{"formula": "MoWPt8", "sg": "P4/m", "xc": "PBEsol", "mean atomic volume [Å^3/atom]": 15.0}
{"formula": "ScInGa2N4", "sg": "I-4", "case": "on the lattice of YInGa2N4", "xc": "evGW0@r2SCAN", "computed minimum direct band gap [eV]": 2.715}
{"formula": "tetragonal AgAlSiSe₄", "sg": "I4̄", "xc": "PBEsol", "computed minimum direct band gap [eV]": 2.062}
{"formula": "trigonal MgCd₂ZnO₄", "sg": "P3m1", "xc": "PBEsol", "elastic stiffness constant C44 [GPa]": 19.64, "Poisson's ratio (Hill)": 0.395, "polycrystalline P-wave velocity [km/s]": 5.076, "v_t (polycrystal) [km/s]": 2.112, "θ_D from the mean sound velocity [K]": 295.9}
{"formula": "geikielite (MgTiO3)", "sg": "R-3", "experiment": "band gap 3.7 eV (298 K)", "xc": "DD-r2SCANH", "computed minimum direct band gap [eV]": 5.992}
{"formula": "rhombohedral RbLi₂BiCl₆", "sg": "R3̄", "xc": "PBEsol", "K_0 [GPa]": 15}
{"formula": "trigonal CrGa₂S₄", "sg": "P3̄m1", "xc": "rVV10", "mean atomic volume [Å^3/atom]": 20.8}
{"formula": "tetragonal AlLaZnIn₂", "sg": "I4mm", "xc": "PBEsol", "density of electronic states g(E) within roughly 0.2 eV on either side of the Fermi level [states/eV per atom]": 0.298, "modulus of rigidity (Hill average) [GPa]": 35.03, "Young's modulus E in the Hill approximation [GPa]": 89.66, "elastic stiffness constant C11 [GPa]": 96.42, "elastic stiffness constant C12 [GPa]": 45.32, "elastic stiffness constant C13 [GPa]": 53.50}
{"formula": "cubic SrCaAlTaO₆", "sg": "F4̄3m", "xc": "HSE06", "remark": "doubtful: it includes the strain energy of another functional's geometry", "E_mix (ref. Sr₂AlTaO₆ and Ca₂AlTaO₆, both Fm3̄m) [meV per atom]": 3.039}
{"formula": "monoclinic Na₂Li₂ZrO₄", "sg": "C2/m", "xc": "MACE-MPA-0 (machine-learned potential)", "modulus of rigidity (Hill average) [GPa]": 36.33, "Young's modulus E in the Hill approximation [GPa]": 90.97, "Poisson's ratio (Hill)": 0.252, "polycrystalline P-wave velocity [km/s]": 5.903, "v_t (polycrystal) [km/s]": 3.400, "θ_D from the mean sound velocity [K]": 482.7}
{"formula": "orthorhombic LaO₂", "sg": "Amm2", "xc": "TASK", "computed E_g [eV]": 3.49}
{"formula": "Mn9Co2Pt", "sg": "P-3m1", "xc": "AM05", "remark": "doubtful: it includes the strain energy of another functional's geometry", "heat of formation [eV atom⁻¹]": -0.03}
{"formula": "MgCu4Al", "sg": "F-43m", "xc": "PET-OMat-S (machine-learned potential)", "heat of formation [eV atom⁻¹]": -0.14}
{"formula": "tetragonal Y₂ScRh₃", "sg": "P4/mmm", "xc": "PBEsol", "computed E_g [eV]": 0.00}
{"formula": "TaAu3", "sg": "P4/mmm", "xc": "PBEsol+SOC", "mean atomic volume [Å^3/atom]": 16.9}
{"formula": "CdBe7S5Se3", "sg": "P3m1", "case": "+1.5% biaxial strain in the (0001) plane, other dimensions held", "xc": "PBEsol", "strain energy [meV per atom]": 4.403, "avg. in-plane stress (+ = tension) [GPa]": 2.791}
{"formula": "trigonal Ag₂NaTa₃O₉", "sg": "P3̄m1", "xc": "HSE06", "computed minimum direct band gap [eV]": 3.784}
{"formula": "orthorhombic Ru₂IrNi", "sg": "Pmm2", "xc": "PBEsol", "density of electronic states g(E) within roughly 0.2 eV on either side of the Fermi level [states/eV per atom]": 1.148, "Fermi velocity averaged over the Fermi surface [10⁵ m/s]": 3.560, "modulus of rigidity (Hill average) [GPa]": 185.6, "Young's modulus E in the Hill approximation [GPa]": 468.4, "isotropically averaged Drude plasma energy [eV]": 6.300, "(ρλ)_avg over directions [10⁻¹⁶ Ω m²]": 5.729}
{"formula": "orthorhombic BaNiSO", "sg": "Cmcm", "xc": "CHGNet 0.3.0 (machine-learned potential)", "mean atomic volume [Å^3/atom]": 19.4}
{"formula": "hexagonal Ni₂Sn₃", "sg": "P6₃/mmc", "xc": "r²SCAN", "mass per unit volume [g/cm³]": 8.405, "⟨d_NN⟩ [Å]": 2.587, "lattice parameter a [Å]": 4.171, "lattice constant c [Å]": 12.42, "Sn-site bond distance averaged over the first neighbor shell [Å]": 2.767}
{"formula": "half-Heusler HfIrBi", "sg": "F4̄3m", "xc": "N12", "heat of formation [eV atom⁻¹]": -0.55}
{"formula": "AsPO2F6", "sg": "P-1", "xc": "r2SCAN+D3(BJ)", "lowest optical-branch frequency at the BZ center (negative for an imaginary mode) [cm-1]": 41.72}
{"formula": "L12 YAl₃", "sg": "Pm3̄m", "experiment": "YAl3 (P63/mmc): formation enthalpy -185.6 kJ/mol (Calvet calorimetry)", "xc": "HSE06", "remark": "doubtful: it includes the strain energy of another functional's geometry", "heat of formation [eV atom⁻¹]": -0.48}
{"formula": "rhombohedral Ti₂Pt₂GeSn", "sg": "R3m", "xc": "EV93", "remark": "doubtful", "direction-averaged optical dielectric constant": 19.47, "n_avg (long-wavelength limit, mean over directions)": 4.413}